Computed values

PBEsol+SOC predicts that Hf4Fe3Ir (space group P4/mmm) has a D(E) averaged from about 0.2 eV below to about 0.2 eV above EF of 0.595 states/eV per atom, a highest spin magnetic moment among all atomic sites of 0.568 μ_B and a maximum absolute local orbital moment of 0.016 μ_B.

r²SCAN gives Cu2NiCo3 (space group P4mm, #99) (+0.5% biaxial strain in the (001) plane) a D(E) averaged from about 0.2 eV below to about 0.2 eV above EF of 0.650 states/eV per atom, a spin polarization near the Fermi level of -58.26 %, a highest spin magnetic moment among all atomic sites of 1.934 μ_B, an E(ε) − E(0) of 0.392 meV/atom and a direction-averaged in-plane stress σip (positive for tension) of 1.234 GPa.

TASK gives MoS3 (space group Imma) a D(E) averaged from about 0.2 eV below to about 0.2 eV above EF of 0.630 states/eV per atom.

DFT-LDA gives W2Ni2Si3Ge (space group P4mm, #99) (+4.5% shear strain between [100] and [001]) a D(E) averaged from about 0.2 eV below to about 0.2 eV above EF of 0.737 states/eV per atom.

r²SCAN predicts that TiRhCu2 (space group I4/mmm) (+1.5% uniaxial strain along [100]) has a D(E) averaged from about 0.2 eV below to about 0.2 eV above EF of 0.408 states/eV per atom, an avg. Fermi velocity vF of 3.910 10⁵ m/s, an E(ε) − E(0) of 1.099 meV/atom and a stress along the uniaxial loading direction (positive for tension) of 1.758 GPa.

r²SCAN predicts that RuPt4NiGe4 (space group Amm2) has a D(E) averaged from about 0.2 eV below to about 0.2 eV above EF of 0.493 states/eV per atom, a polycrystalline shear modulus in the Voigt-Reuss-Hill approximation of 59.68 GPa, a VRH Young's modulus of 161.5 GPa, a Voigt-Reuss-Hill Poisson ratio ν_VRH of 0.353, a longitudinal wave speed cL in a polycrystal of 4.454 km/s and an aggregate shear-wave velocity VS of 2.123 km/s.

MS2 predicts that antiperovskite InSc3N has a D(E) averaged from about 0.2 eV below to about 0.2 eV above EF of 0.487 states/eV per atom.

HISS gives Zn2La3N3P2 (space group I4/mmm, #139) a D(E) averaged from about 0.2 eV below to about 0.2 eV above EF of 0.269 states/eV per atom.

HSE03 gives Al3CuNi2 (space group P3m1, #156) (on the lattice of Ni2AgAl3) a D(E) averaged from about 0.2 eV below to about 0.2 eV above EF of 0.310 states/eV per atom.

r²SCAN gives AgNi3Au3In3 (space group P3m1) a D(E) averaged from about 0.2 eV below to about 0.2 eV above EF of 0.450 states/eV per atom.

BEEF-vdW predicts that GaNiSc (space group P-62m, #189) has a D(E) averaged from about 0.2 eV below to about 0.2 eV above EF of 0.775 states/eV per atom.

r²SCAN gives Cu2Sb-type manganese aluminum germanide (-0.5% uniaxial strain along [100]) a D(E) averaged from about 0.2 eV below to about 0.2 eV above EF of 0.326 states/eV per atom, a spin polarization near the Fermi level of 46.47 % and a highest spin magnetic moment among all atomic sites of 2.582 μ_B. As measured, unstrained MnAlGe (P4/nmm) has an ordered moment of 1.4 μB (powder, for Mn, neutron diffraction).

GGA-PBEsol predicts that NiY5Se4 (space group I4/m, #87) has a D(E) averaged from about 0.2 eV below to about 0.2 eV above EF of 0.660 states/eV per atom, a polycrystalline shear modulus in the Voigt-Reuss-Hill approximation of 42.60 GPa, a VRH Young's modulus of 108.5 GPa, a C11 of 158.5 GPa, a C12 of 50.44 GPa and a C13 of 29.91 GPa.

MVS gives tetragonal chromium monoboride (at 15 GPa) a D(E) averaged from about 0.2 eV below to about 0.2 eV above EF of 0.500 states/eV per atom.

r²SCAN gives WAs (space group I4_1md, #109) a D(E) averaged from about 0.2 eV below to about 0.2 eV above EF of 0.591 states/eV per atom and an avg. Fermi velocity vF of 4.293 10⁵ m/s.

r2SCAN+rVV10 gives InB3P3As (space group Cm, #8) (at 2 GPa) a D(E) averaged from about 0.2 eV below to about 0.2 eV above EF of 0.032 states/eV per atom.

WC gives MnAl (space group Pm-3m) (+0.75% uniaxial strain along [111]) a D(E) averaged from about 0.2 eV below to about 0.2 eV above EF of 1.032 states/eV per atom, an avg. Fermi velocity vF of 2.644 10⁵ m/s, a spin polarization near the Fermi level of -82.05 %, a highest spin magnetic moment among all atomic sites of 1.828 μ_B, an E(ε) − E(0) of 0.566 meV/atom and a stress along the uniaxial loading direction (positive for tension) of 1.959 GPa. Experiment gives unstrained MnAl (τ, P4/mmm) an ordered moment of 1.94 μB (for Mn).

PBEsol+SOC predicts that Na2Zn2GeSn (space group P-6m2, #187) (on the lattice of Sr2Zn2GeSn) has a D(E) averaged from about 0.2 eV below to about 0.2 eV above EF of 0.535 states/eV per atom.

DFT-LDA gives Cu2Se3 (space group Cmcm, #63) a D(E) averaged from about 0.2 eV below to about 0.2 eV above EF of 0.485 states/eV per atom.

HSE predicts that ZnCoBa2N (space group P4/mmm, #123) has a D(E) averaged from about 0.2 eV below to about 0.2 eV above EF of 0.466 states/eV per atom, a polycrystalline shear modulus in the Voigt-Reuss-Hill approximation of 27.52 GPa, a VRH Young's modulus of 70.97 GPa, a C11 of 92.80 GPa, a C12 of 22.46 GPa and a C13 of 18.98 GPa.

rVV10 predicts that ZrMo2Se4Te2 (space group Cm) has a D(E) averaged from about 0.2 eV below to about 0.2 eV above EF of 0.539 states/eV per atom.

GGA-PBEsol gives Ni4Fe2SeS3 (space group Cm, #8) a D(E) averaged from about 0.2 eV below to about 0.2 eV above EF of 0.560 states/eV per atom.

DFT-LDA gives CoAl2 (space group I4_1/amd, #141) a D(E) averaged from about 0.2 eV below to about 0.2 eV above EF of 0.598 states/eV per atom.

PBEsol+SOC predicts that NiFe3 (space group P2/m, #10) (+2% uniaxial strain along [100]) has a D(E) averaged from about 0.2 eV below to about 0.2 eV above EF of 0.980 states/eV per atom, a highest spin magnetic moment among all atomic sites of 2.485 μ_B and a maximum absolute local orbital moment of 0.050 μ_B.

TPSS gives Ni3Pt4Co (space group I4/mmm, #139) (at 3 GPa) a D(E) averaged from about 0.2 eV below to about 0.2 eV above EF of 1.210 states/eV per atom, a spin polarization near the Fermi level of -59.43 % and a highest spin magnetic moment among all atomic sites of 1.926 μ_B.

GGA-PBEsol gives CrFe2Ru (space group I4/mmm) (remark: doubtful) a D(E) averaged from about 0.2 eV below to about 0.2 eV above EF of 1.074 states/eV per atom, an avg. Fermi velocity vF of 3.464 10⁵ m/s, a spin polarization near the Fermi level of -40.71 %, a polycrystalline shear modulus in the Voigt-Reuss-Hill approximation of 151.2 GPa, a VRH Young's modulus of 377.9 GPa and a C11 of 390.0 GPa.

GGA-PBEsol gives Rh3CaGe2 (space group P6/mmm, #191) (remark: doubtful) a D(E) averaged from about 0.2 eV below to about 0.2 eV above EF of 0.325 states/eV per atom.

SCAN predicts that W2TaGe (space group Ama2, #40) has a D(E) averaged from about 0.2 eV below to about 0.2 eV above EF of 0.394 states/eV per atom.

vdW-DF2 predicts that W2VS6 (space group Cm, #8) (remark: doubtful: the average over energy may be far from the value at the Fermi level itself, and can even change the other way) has a D(E) averaged from about 0.2 eV below to about 0.2 eV above EF of 0.376 states/eV per atom.

BEEF-vdW gives InGaFe6 (space group P4/mmm, #123) a D(E) averaged from about 0.2 eV below to about 0.2 eV above EF of 0.466 states/eV per atom, a spin polarization near the Fermi level of -54.74 % and a highest spin magnetic moment among all atomic sites of 2.457 μ_B.

AM05 gives RuTlCsBr6 (space group F-43m, #216) a D(E) averaged from about 0.2 eV below to about 0.2 eV above EF of 0.684 states/eV per atom, a spin polarization near the Fermi level of -99.79 % and a highest spin magnetic moment among all atomic sites of 1.409 μ_B.

r²SCAN predicts that PbCu3 (space group I4/mmm, #139) has a D(E) averaged from about 0.2 eV below to about 0.2 eV above EF of 0.272 states/eV per atom, an avg. Fermi velocity vF of 9.272 10⁵ m/s and an energy difference ΔE with respect to the Pmmn phase of 87.96 meV/atom.